DFT results

Sm3Co2Ge7 in Cmmm by r2SCAN -> B_0 102 GPa
CuGe₂Hf in P4/nmm, tetragonal by r2SCAN+rVV10 -> E_form -0.44 eV atom⁻¹
Ca₃InO (100) surface in Pm-3m, cubic by RPBE -> RPBE adsorption energy of N -0.78 eV
AsFeS in P2₁/c, monoclinic by r2SCAN -> volume per atom 14.2 Å^3/atom [experimental value: volume 14.62 Å³/atom (diffraction)]
OsW7S16 in Cm by HSE06+D3 -> magnetic moment per atom 0.00 Bohr magnetons per atom
Fe₂GeO₅ in P-1, triclinic, neutral missing oxygen atom, O-rich by r2SCAN -> E_f 3.43 eV
AlOsZr in Amm2, orthorhombic by r2SCAN (remark: the magnetic order is undecided) -> maximum local magnetic moment 0.52 μB, net magnetization 0.09 T, magnitude of the spin polarization at the Fermi level 2 %, lowest energy among non-FM spin configurations, referenced to FM 0.0 meV per magnetic atom
Ca2V2O7 in P-1 by r2SCAN -> electron polaron level below the CBM 1.80 eV, E_ST (electron) 0.86 eV, depth of the self-trapped electron level on V 1.80 eV